DFT results

| formula | symmetry | case | method | remark | result | expt. |
|---|---|---|---|---|---|---|
| monoclinic MgP2 | #12 | - | r2SCAN+rVV10, for the best-conducting or the mean polarisation | above a zero of ε1 at 2.26 eV that is too damped to count | lowest plasmon energy for the most conductive or the average polarisation 17.03 eV | - |
| trigonal MgAs2O6 | #162 | - | DD-r2SCANH with spin-orbit coupling | - | lowest direct band-to-band transition energy minus band gap in DD-r2SCANH 0.12 eV | - |
| MnGa4O8 | C2/m | - | r2SCAN | - | calculated VBM–CBM gap 2.2 eV | - |
| α-La2S3 | - | - | HSE06 | - | calculated smallest direct gap 1.76 eV | La2S3 (γ, Th3P4-defect structure, I-43d): optical gap 2.9 eV |
| tetragonal Cu2SmSi2 | #139 | - | anisotropic Eliashberg theory in r2SCAN | - | anisotropic Migdal–Eliashberg critical temperature Tc (r²SCAN, SOC-corrected where applicable) 0.0 K | - |
| tetragonal RhHfLa | #129 | - | G0W0 from HSE06 with spin-orbit coupling | - | E_inv (G0W0, negative for inverted bands) -1.64 eV; energy margin of the topological classification (G0W0) 0.08 eV | - |
| orthorhombic BiLi5S4 | #71 | - | r2SCAN+D4 | - | G-modulus 25 GPa; Young's modulus of elasticity 63 GPa | - |
| monoclinic CdHgO2 | #12 | - | DEVSIM, from AMSET on HSE06's bands | - | Ion (n-type FET) 631 μA/μm | - |
| pseudowollastonite-type BaGeO3 | C2/c | - | HSE06 | - | formation energy -2.4 eV atom⁻¹ | - |
| orthorhombic SrSb3O7 | #62 | - | r2SCAN | - | net magnetic moment μ 0.0 μ_B/atom | - |
| Li2SrCu2P2 | R-3m | - | r2SCAN | - | formation energy -0.8 eV atom⁻¹ | - |
| tetragonal Au2BaS2 | #141 | - | r2SCAN+rVV10 | - | max. principal κL (300 K, BTE, r2SCAN) 1.78 W/(m K) | - |
| monoclinic Bi2PbBa3O9 | #12 | - | r2SCAN | - | calculated VBM–CBM gap 0.0 eV | - |
| rhombohedral Y2TeI2 | #166 | (0001) surface plane | r2SCAN+rVV10 | - | specific surface energy 0.1 J m⁻² | - |
| rhombohedral V2Sr3O8 | #166 | - | HSE06 | - | calculated VBM–CBM gap 5.3 eV | band gap 3.45 eV (powder, 295 K, UV-visible diffuse reflectance) |
| hexagonal BiPd | #194 | (10-10) surface plane | r2SCAN | - | work function 4.2 eV | - |
| Sr5Bi2Sb2 | Cmce | - | r2SCAN+rVV10 | - | compression modulus 34 GPa | - |
| monoclinic SbS2 | #4 | - | AMSET without the carriers' screening of phonons (r2SCAN's bands fitted to HSE06's, with spin-orbit coupling) | - | POP share of the total electron scattering rate at 600 K (pure crystal) 96 %; n-type power factor anisotropy at 600 K (AMSET, best-axis peak over worst-axis value at the same doping) 11.9; (S²σ)_max along the best-performing axis (n-type, T = 600 K, AMSET) 37.5 μW/(cm K²); electrical conductivity at an electron concentration of 10¹⁹ cm⁻³ and 600 K (AMSET) 23 S/cm; μn from AMSET at 600 K and 10¹⁹ electrons/cm³ 15 cm²/(V s) | - |
| alpha-CsCl | #221 | - | PBE0 | - | calculated smallest direct gap 7.15 eV; calculated energy gap including spin-orbit interaction 7.08 eV; crystallographic density Dx 3.86 g/cc; energy relative to competing phases 38 meV atom⁻¹ | band gap 8.3 eV, band gap 8.1 eV, density 3.988 g/cm³ (CsCl structure, 298 K, X-ray density, X-ray diffraction) |
| tetragonal TbBaSb | #139 | - | r2SCAN | 4f moments left out | net magnetic moment μ 0.3 μ_B/atom | - |
| Ba2Mg3F10 | C2/m | (100) surface | r2SCAN | - | specific surface energy 0.7 J m⁻² | - |
| Cs5Te3 | I4/m | - | HSEsol | - | volume per atom 47 Å3/atom | - |
| RaF2 | Fm-3m | - | r2SCAN | - | calculated VBM–CBM gap 6.6 eV | - |
| orthorhombic In4IrSr | #51 | (011) surface plane | r2SCAN | - | work function 2.9 eV | - |